Simulation summary

compound  symmetry  system  method  volume [Å³/atom]  experimental value
ordered In0.6Ga0.4As0.2Sb0.8  Imm2  -  r2SCAN+D3(BJ)  31  -
2H delafossite copper(I) aluminate  -  -  HSE06 hybrid DFT  10  volume = 9.99 Å³/atom (diffraction)
C20H14N4  P-1  at 3 GPa  rVV10  8  -
Ti6Al3C2N  P6_322  -1.5% biaxial strain in the (0001) plane  PET-OMat-S (machine-learned potential)  13  -
Ga3Y4BN8  P3m1  -  PET-OMAD-S (machine-learned potential)  14  -
Ti4PtS10  C2/m  +1% biaxial strain in the (001) plane  r2SCAN+rVV10  20  -
NbSn  I4/mmm  -  SevenNet-0 (machine-learned potential)  23  -
Rb3CrTe4  I-43m  -1.5% biaxial strain in the (001) plane  GGA-PBEsol  39  -
Ti3SiB  Cmcm  at 2 GPa  PET-OMAD-S (machine-learned potential)  14  -
NaPdAu3C6N6  P312  at 16 GPa  r2SCAN meta-GGA  13  -
SnGe5  Cm  at 0.5 GPa  GFN1-xTB (tight binding)  25  -
uranium(V,VI) oxide  P-31m  -  GGA-PBEsol  13  volume = 15.12 Å³/atom (diffraction)
Ni2Co3RuSi4  Pmm2  -  r2SCAN meta-GGA  12  -
CsCl-type caesium bromide  -  -0.8% biaxial strain in the (110) plane  GGA-PBEsol  38  -
Nb5Mn  P4/mmm  -  GGA-PBEsol  16  -
barium titanium oxide  P6_3/mmc  -  LDA+SOC  14  BaTiO3 (R3m): volume = 12.84 Å³/atom (diffraction)